First-principles data

According to HSE06 hybrid DFT, ordered Cd0.25Zn0.75Se0.5Te0.5 (Pm, #6) has a theoretical Eg (direct) of 1.509 eV.
At the r2SCAN meta-GGA level, In2GaP2Sb (I-4m2, #119) (at a pressure of 2 GPa) shows a theoretical Eg (direct) of 0.559 eV.
At the GGA-PBEsol level, BaSr2Tl3S3Cl3 (Cm, #8) (+2% equibiaxial strain in (001), other strain components zero) shows a theoretical Eg (direct) of 2.446 eV.
At the WC level, NaHgSbO4 (I-4, #82) shows a theoretical Eg (direct) of 1.292 eV.
According to GGA-PBEsol, SnO2 (I4/m) has a theoretical Eg (direct) of 2.091 eV. As measured, SnO2 (tetragonal, P42/mnm) has a band gap of 3.6 eV.
At the PBE0 level, ScInGaN3 (P3m1, #156) (+1.5% [0001] uniaxial strain, lateral dimensions fixed) shows a theoretical Eg (direct) of 3.385 eV.
According to HSE06 hybrid DFT, CaTiN2 (Pmmn) has a theoretical Eg (direct) of 1.753 eV.
According to RS-DDH, GaAl2P3 (Imm2, #44) has a theoretical Eg (direct) of 2.590 eV.
At the revM11 level, Sr2CdSb2 (Cmc21) (-1% uniaxial strain along [001]) shows a theoretical Eg (direct) of 5.157 eV.
At the PBEsol+D3(BJ) level, ordered In0.2Ga0.8P0.2Sb0.8 (I-4, #82) (remark: doubtful: the gap is so narrow that the bands may be crossed or inverted) shows a theoretical Eg (direct) of 0.120 eV.
At the LDA (VWN) level, Zn2Al2Se3Te2 (P-3m1, #164) shows a theoretical Eg (direct) of 0.587 eV.
At the GGA-PBEsol level, ordered La2Se1.5S1.5 (Pmc21, #26) shows a theoretical Eg (direct) of 0.679 eV.
According to MS0, LiTaOsGe (F-43m) (on the lattice of LiTaOsSi) has a theoretical Eg (direct) of 1.716 eV.
At the HSE06 hybrid DFT level, ordered AgInTe0.5S1.5 (C2, #5) (cell parameters taken from Ag2Ga2TeS3) shows a theoretical Eg (direct) of 1.510 eV.
According to PBE0-1/3+SOC, NaBrF2 (P63/mmc, #194) has a theoretical Eg (direct) of 4.657 eV.
According to r²SCAN+D3(BJ), HfSn4S6Se4 (P3m1, #156) has a theoretical Eg (direct) of 1.353 eV.
At the MN15 level, Al2PSb (I-42d) shows a theoretical Eg (direct) of 2.929 eV.
At the HSE06 hybrid DFT level, Ca2PtO4 (Pbam) shows a theoretical Eg (direct) of 3.251 eV.
According to HSE06 hybrid DFT, KNbO3 (Amm2) (+2.25% shear strain between [001] and [100]) has a theoretical Eg (direct) of 4.484 eV.
According to CAM-B3LYP, Li2NaInCl6 (R3, #146) (under biaxial strain of -1.6% in the (10-10) plane) has a theoretical Eg (direct) of 8.113 eV, an energy difference ΔE with respect to the unstrained lattice of 1.550 meV atom⁻¹ and an average in-plane stress (σxx + σyy)/2 (tensile > 0) of -0.718 GPa.
At the DD-RSH-CAM level, zinc telluride (P6422, #181) (+2.25% [0001] uniaxial strain) shows a theoretical Eg (direct) of 1.489 eV. In the lab, unstrained ZnTe (F-43m) shows a band gap of 2.26 eV (298 K).
At the TPSS level, half-Heusler TiPtGe (F-43m, #216) (+3% equibiaxial strain in (110), other strain components zero) shows a theoretical Eg (direct) of 1.537 eV.
According to GGA-PBEsol, strontium titanate (R-3c, #167) has a theoretical Eg (direct) of 1.947 eV. In the lab, SrTiO3 (Pm-3m) shows a smallest direct gap of 3.85 eV (spectroscopic ellipsometry at room temperature).
At the HSE06 hybrid DFT level, ordered ZnS0.75Se0.25 (Pmm2, #25) shows a theoretical Eg (direct) of 2.967 eV.
According to HSE06+D3, InBr2 (C2/m) has a theoretical Eg (direct) of 3.223 eV.
At the r2SCAN meta-GGA level, In2GaAl2P5 (R3m) (at 1 GPa) shows a theoretical Eg (direct) of 1.472 eV.
According to r2SCAN meta-GGA, half-Heusler TiIrSb (+2.4% [110] uniaxial strain) has a theoretical Eg (direct) of 1.803 eV. When unstrained TiIrSb (F-43m) is measured, the smallest direct gap is 2.4 eV (powder, diffuse reflectance).
According to HSE06 hybrid DFT, SrCd2O3 (Immm, #71) (cell parameters taken from SrZn2O3) has a theoretical Eg (direct) of 2.736 eV.
At the HSE06 hybrid DFT level, BaAl2SiSe6 (P1, #1) (+2.4% equibiaxial strain in (010), other strain components zero) shows a theoretical Eg (direct) of 3.615 eV, an energy difference ΔE with respect to the unstrained lattice of 5.478 meV atom⁻¹ and an average in-plane stress (σxx + σyy)/2 (tensile > 0) of 1.252 GPa.
According to DSH, Ca3Al2As4 (C2/c, #15) (under biaxial strain of +2.4% in the (010) plane) has a theoretical Eg (direct) of 2.033 eV.
At the r2SCAN meta-GGA level, B5N4P (Imm2, #44) shows a theoretical Eg (direct) of 0.734 eV.
At the HSE06 hybrid DFT level, Pb2GeSi7 (Imm2) (remark: doubtful) shows a theoretical Eg (direct) of 0.252 eV.